Hf4Al2CN (P-3m1) | WC | density of states N(E) averaged over approximately EF ± 0.2 eV: 0.350 states/eV per atom
Co2GeSiTi2 (#187) | DFT-LDA | magnetization M: 0.34 μB per atom
Cu2O4Si (#141), +1.5% [001] uniaxial strain, lateral dimensions fixed | DFT (PBEsol) | spin polarization near the Fermi level: -5.13 % | largest local spin magnetic moment μ_spin: 0.577 μ_B | strain energy per atom: -0.240 meV per atom
FeVO4 (Cmcm), on the lattice of FePO4 | r2SCAN meta-GGA | magnetization M: 0.83 μB per atom
cubic potassium bismuthide (#225), -1% [110] uniaxial strain | SevenNet-l3i5+D3(BJ) (machine-learned potential) (remark: without LO-TO splitting) | top zone-centre optical mode: 116 1/cm
hexagonal close-packed osmium | DFT (PBEsol) | wavenumber of the lowest-lying optical phonon at the Brillouin zone centre (negative if imaginary): 167.6 1/cm
Fe2Ni3PdPt2 (#25) | DFT (PBEsol) | magnetization M: 1.16 μB per atom
HfO6Sr2Ti (#123) | DFT (PBEsol) | average volume per atom: 12.8 Å3/atom
Ge5Si7 (#8) | DFT (PBEsol) (remark: doubtful: the gap is so narrow that the bands may be inverted) | me*: 0.28 m_e
AlIn4P5 (#8), -2.25% [010] uniaxial strain | DFT (PBEsol) | maximum first-shell P–neighbour separation r_max: 2.553 Å | avg. transverse strain εT: 0.628 %
Co2IrNi (#11) | PET-OMat-S (machine-learned potential) (remark: without LO-TO splitting) | top zone-centre optical mode: 262 1/cm
Ga2Ni2ScTa (#26) | r2SCAN meta-GGA | density of states N(E) averaged over approximately EF ± 0.4 eV: 0.665 states/eV per atom
FeMn3Sb4 (#10) | SevenNet-l3i5 (machine-learned potential) | average volume per atom: 19.3 Å3/atom
NbO5Ta (#31), +3% [001] uniaxial strain | PBE0@PBE | theoretical band-gap energy: 4.70 eV
LiLaSn2O6 (I-42m) | DFT (PBE) | mass density: 6.089 g cm⁻³ | mean distance to the closest neighbouring atom: 2.151 Å | a-axis length: 5.642 Å | unit-cell parameter c: 8.213 Å | average distance from the Li site to its 8 nearest neighbors: 2.664 Å
Cu2GaO4Sc (#164) | DFT-LDA | enthalpy of formation: -2.06 eV/atom
cubic perovskite RbZnF3 (Pm-3m) | DFT (PBE) | wavenumber of the lowest-lying optical phonon at the Brillouin zone centre (negative if imaginary): 111.4 1/cm | average high-frequency dielectric constant: 2.503 | mean long-wavelength refractive index: 1.582 | optical birefringence (extraordinary minus ordinary): 0.000 [measured: refractive index = 1.508 (powder, at 589 nm, grain immersion)]
GaMnNi2 (#139), -1.5% [100] uniaxial strain | DFT (PBEsol) | magnetization M: 1.00 μB per atom [measured: unstrained GaMnNi2 (Fm-3m): saturation moment per atom = 1 μB (bulk samples)]
B1 indium nitride | GFN1-xTB (tight binding) (remark: without LO-TO splitting) | top zone-centre optical mode: 256 1/cm [measured: InN (F-43m): highest zone-centre phonon = 457 cm⁻¹ (film, Raman scattering)]
GePbS6Si (#3) | r2SCAN meta-GGA (remark: doubtful: it includes the strain energy of another functional's geometry) | enthalpy of formation: -0.18 eV/atom
potassium dichloroargentate (KAgCl2) (#164) | DFT (PBE) | me*: 0.39 m_e
cubic perovskite barium zirconate, +1.6% [111] uniaxial strain | GW (G₀W₀@LDA) | theoretical band-gap energy: 4.82 eV [measured: unstrained BaZrO3 (Pm-3m): band gap = 5.1 eV (powder, UV-vis diffuse reflectance)]
S5Se3W4 (#8), Cm atomic arrangement with 50% mixed pairs | DFT (PBE) | theoretical Eg (direct): 1.402 eV
Al3As7Ga4 (#8), under biaxial strain of -1.2% in the (100) plane | HSE06@PBE | theoretical band-gap energy: 1.87 eV
1T-hafnium diselenide, under biaxial strain of +1.5% in the (0001) plane | optB88-vdW | wavenumber of the lowest-lying optical phonon at the Brillouin zone centre (negative if imaginary): 89.19 1/cm
GeRuSc (#189), -3.6% (0001) biaxial strain, out-of-plane dimension fixed | DFT-LDA | density of states N(E) averaged over approximately EF ± 0.2 eV: 0.324 states/eV per atom | strain energy per atom: 59.83 meV per atom | average in-plane stress (tensile positive): -18.58 GPa
BaHf2O6Pb (#25), +2.4% [001] uniaxial strain, lateral dimensions fixed | DFT (PBEsol) | theoretical band-gap energy: 3.54 eV
Ti3IrSi4 (Pm), -0.8% biaxial strain in the (001) plane | PET-OMat-S (machine-learned potential) | average volume per atom: 14.4 Å3/atom
AlMnRhTa (#216), cell parameters taken from TaMnCoAl | DFT (PBE) | GH: 142.6 GPa | VRH-averaged elastic modulus E: 369.4 GPa | elastic tensor component C11: 486.3 GPa | elastic tensor component C12: 208.3 GPa | elastic tensor component C44: 145.0 GPa | ν_VRH: 0.295
Mn2Zr (#227), cell parameters taken from ZrV2 | DFT (PBE) | density of states N(E) averaged over approximately EF ± 0.2 eV: 1.160 states/eV per atom | spin polarization near the Fermi level: 50.89 % | largest local spin magnetic moment μ_spin: 1.288 μ_B
MgO8Re4 (#166) | DFT (PBEsol) | density of states N(E) averaged over approximately EF ± 0.4 eV: 0.235 states/eV per atom
BaO3Ta (#221) | DFT (PBE) | mass density: 8.666 g cm⁻³ | mean distance to the closest neighbouring atom: 2.233 Å | a-axis length: 4.125 Å | average distance from the Ta site to its 6 nearest neighbors: 2.062 Å